Calculated properties

LDA predicts that C5H4N2O3S2 (P-1, No. 2) has a theoretical band gap of 2.25 eV. PBEsol+DMFT predicts that SrMoAsO2 (P4/mmm) has a theoretical band gap of 0.00 eV. HSE06 gives ScIr2Ga intermetallic (Fm-3m, No. 225) a theoretical band gap of 0.00 eV. GAM gives C6H8N2O2 (P21/c, No. 14) (pressure: 0.5 GPa) a theoretical smallest direct gap of 2.361 eV. vdW-DF3-opt1 predicts that Pt2Mo-type VNi2 (Immm, No. 71) (+3.6% (001) biaxial strain) has a density of states within about 0.2 eV of the Fermi level of 0.958 states/eV per atom and a mean Fermi velocity of 3.239 10⁵ m/s. BLYP gives AgCo4 (I4/m) (+3% biaxial strain in the (001) plane) a theoretical band gap of 0.00 eV. HSE06 gives the copper antimonide Cu3Sb (Pm-3m, No. 221) a density of states within about 0.2 eV of the Fermi level of 0.229 states/eV per atom and a mean Fermi velocity of 12.06 10⁵ m/s. In the lab, CO2 (Pa-3) at ambient pressure shows a volume of 14.82 Å³/atom (150 K, diffraction). r2SCAN+D4 predicts that CO2 (Pbcn, No. 60) (pressure: 8 GPa) has a volume of 10.4 Å³/atom. HSE06+BSE gives XeC2O4F2 (C2/m) (-4.5% biaxial strain in the (100) plane, other dimensions held) a binding energy of the lowest direct exciton of 3.638 eV. EAM (force field) predicts that Ag8Pb intermetallic (I4/mmm, No. 139) has a volume of 18.5 Å³/atom. WC gives Ni3Al intermetallic (Cmmm, No. 65) (remark: doubtful) a mean Fermi velocity of 2.298 10⁵ m/s. PBEsol predicts that the calcium cobalt antimonide CaCoSb2 (P4/nmm, No. 129) (pressure: 2 GPa) has a density of states within about 0.2 eV of the Fermi level of 0.544 states/eV per atom, a spin polarisation near the Fermi level of 11.41 %, a largest spin moment on one atom of 0.577 μB and an orbital moment of the most magnetic element of 0.041 μB. PET-OMat-S (machine-learned potential) gives Fe2Ru9Cu (P4/mmm) an elastic constant C44 of 168.4 GPa, a Poisson's ratio (Hill average) of 0.257, a longitudinal speed of sound in a polycrystal of 6.080 km/s, a transverse speed of sound in a polycrystal of 3.477 km/s and an elastic Debye temperature of 486.4 K. r²SCAN predicts that BaSmGe2 (Cmcm) has a magnetic moment of 1.54 μB/atom. r2SCAN+rVV10 gives the ytterbium lead carbide Yb3PbC (Pm-3m, No. 221) a reflectance at 589 nm of 37.56 %, a refractive index at 589 nm of 1.434, an extinction coefficient at 589 nm of 1.806, a refractive index at 193 nm of 0.962 and an extinction coefficient at 193 nm of 1.437. r2SCAN+rVV10 gives CaH2Se2 (P-3m1, No. 164) (keeping the CaH2S2 lattice) a mean distance to the nearest neighbour of 1.743 Å and a mean distance from the Se site to its first shell of neighbours of 1.460 Å. r²SCAN predicts that the thallium barium platinum oxide Tl2BaPtO4 (I-4m2, No. 119) has a volume of 17.7 Å³/atom. r2SCAN+rVV10 predicts that the hafnium zirconium tantalum oxide HfZrTaO6 (I4mm, No. 107) (remark: doubtful: it includes the strain energy of another functional's geometry) has a formation energy of -3.44 eV/atom. GW (G0W0@PBEsol) gives Ta2AuAl (I4/mmm) a density of states within about 0.2 eV of the Fermi level of 0.473 states/eV per atom and a mean Fermi velocity of 5.139 10⁵ m/s. As measured, C5FeO5 (C2/c) has a volume of 16.01 Å³/atom (diffraction). r2SCAN+D3(BJ) predicts that C5FeO5 (C2/c, No. 15) has a volume of 15.0 Å³/atom. PBEsol gives Y2Ru2O7 (Fd-3m) (-0.5% uniaxial strain along [001]) a magnetic moment of 0.07 μB/atom. PBEsol predicts that the cesium molybdenum iodide Cs2MoI6 (P-3m1, No. 164) has a lowest optical phonon at the zone centre (negative if imaginary) of 27.81 cm⁻¹. GFN1-xTB (tight binding) predicts that Ga3Al5P7As (R3m, No. 160) (+1.5% (0001) biaxial strain) has an energy relative to the unstrained cell of 4.415 meV/atom and a mean in-plane stress, positive in tension of 2.116 GPa. PBEsol gives Ti2CoNiSi2 (R3m) (+3% biaxial strain in the (0001) plane) a theoretical band gap of 0.00 eV. HSE06 gives Ni5Cu intermetallic (P-6m2, No. 187) (+0.75% (0001) biaxial strain) a density of states within about 0.2 eV of the Fermi level of 0.298 states/eV per atom, a spin polarisation near the Fermi level of -24.43 % and a largest spin moment on one atom of 1.060 μB. As measured, SrMoO4 (I41/a) at ambient pressure has a refractive index of 1.91 (at 589 nm). HSE06+BSE predicts that SrMoO4 (I41/a) (at 16 GPa) has a binding energy of the lowest direct exciton of 1.592 eV, an energy of the lowest bright exciton of 3.920 eV and a refractive index at 589 nm with excitons of 2.068. PET-OMAD-S (machine-learned potential) gives Sr2Mg2SiGe (P21/m, No. 11) a shear modulus (Hill average) of 31.55 GPa, a Young's modulus (Hill average) of 75.40 GPa, a Poisson's ratio (Hill average) of 0.195, a longitudinal speed of sound in a polycrystal of 4.840 km/s, a transverse speed of sound in a polycrystal of 2.980 km/s and an elastic Debye temperature of 333.6 K. PBEsol predicts that the titanium vanadium silicide TiVSi (P4/nmm, No. 129) (remark: without LO-TO splitting) has a highest zone-center phonon of 413 cm-1. r²SCAN gives YTeF (P63/mmc) (+3.6% uniaxial strain along [11-20], other dimensions held) an energy relative to the unstrained cell of 9.377 meV/atom and a uniaxial stress, positive in tension of 3.392 GPa. rev-vdW-DF2 predicts that Hf4ZrSe8Te2 (P3m1, No. 156) (pressure: 6 GPa) has a density of states within about 0.4 eV of the Fermi level of 0.223 states/eV per atom. SevenNet-l3i5 (machine-learned potential) gives CeSeF (P63/mmc, No. 194) a bulk modulus of 73 GPa. HSE06 gives TiTa5Ge3 (R3) a density of states within about 0.2 eV of the Fermi level of 0.328 states/eV per atom.